Simulation summary

As measured, undoped SrNbNO2 (alloy, I4/mcm) has a band gap of 1.9 eV (optical absorption edge). When a substitutional silicon impurity at the nitrogen site in SrNbNO$_{2}$ (P4mm, #99) (1 in 8) is calculated with hybrid DFT (HSE06), the calculated max. energy gap near E$_{F}$ is 1.040 eV and the calculated highest occupied to lowest unoccupied eigenvalue gap is 0.000 eV. When a neutral V vacancy (15-fold site) in V3C (Pmmn) (32-atom cell) is calculated with hybrid DFT (HSE06), the electronic density of states near the Fermi level (within about 0.4 eV) is 0.452 states/eV per atom.